First-principles data

Q: What does SCC-DFTB (tight binding) give for the 4H hexagonal silver(0001) surface (11.8 Å film)?
A: The mean density of states in a window of roughly ±0.2 eV centred on EF is 0.352 states/eV per atom.

Q: What does DFT (PBEsol) give for the Hf1 Se4 V1(001) surface (P21/c) (11.9 Å film)?
A: The WF is 5.10 eV.

Task: estimate the DFT-LDA result for substitutional Cl on the S site (Cl_S) in S1 Se3 Sn1 Zr1 (P3m1) (1 in 4).
Answer: substitutional energy -0.41 eV

Q: What does DFT (PBE) give for the Ga1 La3(111) surface (Pm-3m) (8.6 Å film)?
A: The mean density of states in a window of roughly ±0.2 eV centred on EF is 1.286 states/eV per atom.

Task: estimate the HSEsol result for ordered Mg0.25Zn0.75O (Pm).
Answer: theoretical band gap 2.92 eV
Experimentally, Mg0.25Zn0.75O (alloy, wurtzite, P63mc) has a band gap of 3.8 eV (film, 300 K, optical absorption).

Q: What does DFT (PBEsol) give for a neutral Te vacancy (next to 3 Bi) in a sheet of GeBiSbTe4 (28-atom cell, from the pure elements) (remark: doubtful: it includes the strain energy of another functional's geometry)?
A: The formation energy E_f is 1.38 eV.

Task: estimate the PBE0@PBE result for a free-standing 2D crystal of Bi1 Cd1 Cl1 O2 (P21/m) (2 layers).
Answer: ionization potential (IP) 8.32 eV

Task: estimate the DFT (PBE) result for a (001) slab of zabuyelite (lithium carbonate) (11.2 Å film).
Answer: ionization potential (IP) 6.07 eV

Task: estimate the DFT (PBEsol) result for the ordered CuTe0.5Se0.5(11-20) surface (P-6m2) (4.1 Å film) (remark: doubtful: it includes the strain energy of another functional's geometry).
Answer: specific surface energy 0.52 J/m2

Task: estimate the r2SCAN meta-GGA result for O6 Sr2 Ta1 Ti1 (P4/mmm).
Answer: length of lattice vector a 3.984 angstrom and c 7.971 angstrom

Q: What does DFT-LDA give for the L12-ordered Fe3Pt(111) surface (8.6 Å film)?
A: The theoretical band gap is 0.00 eV.

Task: estimate the MACE-MPA-0 (machine-learned potential) result for the Mg2 O3 Zn1(10-10) surface (P-3m1) (5.2 Å film).
Answer: specific surface energy 2.08 J/m2

Task: estimate the DFT (PBE) result for Nb1 O5 Ta1 (Pm).
Answer: theoretical largest Eg near the Fermi energy 1.775 eV and theoretical ε(lowest unoccupied) − ε(highest occupied) 1.775 eV

Task: estimate the DFT (PBE) result for the eta-Ta2N3(100) surface (Pnma) (8.2 Å film) (remark: doubtful: it includes the strain energy of another functional's geometry).
Answer: specific surface energy 1.73 J/m2

Task: estimate the SCAN result for the Al2 N1 P1(11-20) surface (P3m1) (3.5 Å film).
Answer: ionization potential (IP) 5.96 eV

Task: estimate the SevenNet-0 (machine-learned potential) result for Sc substituting for Zr in ZrTa2C3 (P-3m1) (1 in 4).
Answer: substitutional energy -0.01 eV

Q: What does r2SCAN meta-GGA give for the magnesium metagermanate(100) surface (C2/m) (11.6 Å film)?
A: The conduction band minimum below the vacuum level is 4.89 eV.

Task: estimate the MACE-MPA-0 (machine-learned potential) result for the neutral O interstitial (O_i) in ordered AlP0.5As0.5 (P-4m2) (32-atom cell, from the pure elements) (remark: doubtful).
Answer: formation energy E_f -2.19 eV

Q: What does DFT (PBEsol) give for CdZnS2 (P3m1)?
A: The average volume per atom is 21.8 Å3/atom.

Q: What does PET-OMAD-S (machine-learned potential) give for the (110) surface of MoSi2-type Au2Al (I4/mmm) (11.7 Å film)?
A: The specific surface energy is 0.78 J/m2.

Q: What does r2SCAN meta-GGA give for a neutral vacant Cu site (Vac_Cu) (site 2 of 3) in η2-AlCu (30-atom cell, Cu-rich)?
A: The formation energy E_f is 1.05 eV.

Q: What does r²SCAN+D3(BJ) give for a free-standing 2D crystal of Pt1 Se3 Te1 Ti1 (Pm) (2 layers)?
A: The cleavage energy is 0.46 J/m2.

Q: What does DFT (PBE) give for ferroelectric lithium tantalate?
A: The length of lattice vector a is 5.191 angstrom, the c is 13.91 angstrom, the crystallographic density Dx is 7.239 g/cm³, the average nearest-neighbor distance ⟨dNN⟩ is 1.956 angstrom and the minimum nearest-neighbour distance is 1.930 angstrom.
In experiments on it, a = 5.154, c = 13.784 Å (298 K, melt Ta/Li ratio 1.000) and the density is 7450 kg/m³, or 7.45 g/cm³ (single crystal, trigonal 3m).

Q: What does DFT-LDA give for substitutional N on the C site (N_C) in silicon carbide (Imm2) (under -3% of biaxial strain in the (110) plane, 25% N)?
A: The theoretical largest Eg near the Fermi energy is 1.363 eV and the theoretical ε(lowest unoccupied) − ε(highest occupied) is 0.000 eV.
As measured, undoped SiC (6H, P63mc) has a band gap of 3.0 eV (298 K).